Calculated properties

With PBE+D3(BJ), we obtain for trigonal WVS2Se2 (P3m1) a formation energy per atom of -0.80 eV/atom.

With r²SCAN, we obtain for cubic Ni4SiGeO8 (F-43m) (remark: doubtful: it includes the strain energy of another functional's geometry) a formation energy per atom of -1.75 eV/atom.

With revTPSS, we obtain for orthorhombic ThWB4 (Cmmm) (remark: doubtful: it includes the strain energy of another functional's geometry) a formation energy per atom of -0.61 eV/atom.

With HSE06@PBE, we obtain for an ultrathin sheet of monoclinic SnPtS2Se2 (Pm) (N = 2 layers) a computed minimum direct energy gap of 1.750 eV.

With GGA-PBEsol, we obtain for the orthorhombic Ga2AlN3(010) surface (Immm) (t_film = 6.2 Å) an average nearest-neighbour interatomic distance of 2.053 Å, a vertical distance between the film's topmost and bottommost nuclei of 4.210 Å and a minimum atomic pair distance r_min of 1.983 Å.

When bulk PbS0.5Se0.5 (alloy, Fm-3m) is measured, the band gap is 0.33 eV (300 K). Calculations on the rhombohedral Pb2SSe(11-20) surface (R-3m) (t_film = 4.3 Å) with GGA-PBE yield a computed bandgap energy of 1.68 eV.

With GGA-PBEsol, we obtain for selenium-site bromine (3-fold site) in Chevrel-phase Mo6TlSe8 (1 out of 16) a lattice constant a of 9.506 Å, a c of 12.10 Å, an avg. dopant–NN distance (3 neighbors) of 2.549 Å and a per-atom volume change ΔV/V_0 of 0.597 %.

Calculations on aluminum-site tin in hexagonal Zr2AlN (P6_3/mmc) (1 out of 8) with GGA-PBE yield a substitution energy E_sub of -0.30 eV.

With GGA-PBE, we obtain for Al4AsPSb2 (Cm) a direction-averaged hole mass m_h (harmonic mean) of 0.215 m_0, a Hill shear modulus of 34.90 GPa, a Young's modulus E in the Hill approximation of 87.73 GPa, a highest Γ-point phonon frequency of the simulation cell of 390.3 cm⁻¹ and an energy of mixing ΔE_mix (reference states: Al2AsSb and Al2PSb, both in space group Cm) of 1.813 meV/atom.

With r²SCAN, we obtain for hexagonal Pt2B (P6_3/mmc) an average DOS within approximately ±0.4 eV of the Fermi level of 0.491 states/eV per atom.

When Si3N4 (amorphous) is measured, the electron affinity is 2 eV. Calculations on the β-Si3N4(0001) surface (P6_3/m) (t_film = 4.4 Å) with HSE06@PBE yield a CBM depth below vacuum of 4.15 eV.

With r2SCAN+D3(BJ), we obtain for an ultrathin sheet of hexagonal Ga2SeS (P6_3mc) (N = 3 layers) (remark: doubtful) a CBM depth below vacuum of 3.59 eV.

With r²SCAN, we obtain for Ca4Si5Ge3 (R3m) an average DOS within approximately ±0.4 eV of the Fermi level of 0.228 states/eV per atom and an energy of mixing ΔE_mix (reference states: CaSi2 and CaGe2, both in space group R-3m) of 8.957 meV/atom.

Calculations on Mn2SeTe (Cm) with HSE03 yield a maximum local spin moment of 4.377 μ_B.

With GGA-PBE, we obtain for the monoclinic AlCu(100) surface (C2/m) (t_film = 17.3 Å) a specific surface energy of 0.82 J/m².

Calculations on trigonal Al2PAs (P3m1) with GGA-PBE yield a lattice constant a of 3.969 Å and a c of 6.514 Å.

With r2SCAN+rVV10, we obtain for the (100) surface of RuB2 (Pmmn) (5.7 Å film) (remark: doubtful: it includes the strain energy of another functional's geometry) a specific surface energy of 2.96 J/m².

Calculations on RhAl3 (Pm-3m) with GGA-PBEsol yield a formation energy per atom of -0.49 eV/atom.

With r²SCAN, we obtain for a neutral tungsten vacancy in cubic TiW (Pm-3m) (32 atoms/cell) an average outward relaxation of the first-neighbor shell around the defect of -0.042 Å and a greatest distance moved by any host atom of 0.138 Å.

Calculations on the δ′-Ti2N(001) surface (I4_1/amd) (t_film = 8.8 Å) with GGA-PBEsol yield an electron work function of 3.62 eV.

With GGA-PBEsol, we obtain for a neutral germanium-on-hafnium antisite in hexagonal GeHfO4 (P6_3mc) (36-atom cell, μ_i = μ_i(pure element)) a defect formation enthalpy ΔH_f of 5.84 eV.

Calculations on the (010) surface of HfZrTiN3 (Imm2) (6.7 Å film) with GGA-PBE yield an electron work function of 2.44 eV.

With GGA-PBE, we obtain for the (001) surface of orthorhombic Ag2SO4 (Fddd) (12.3 Å film) an IP of 6.25 eV.

Calculations on indium-site silicon (site 2 of 2) in rhombohedral In2Ga2AsSb3 (R3m) (1 out of 8) with DFT-LDA yield an average DOS within approximately ±0.4 eV of the Fermi level of 0.105 states/eV per atom.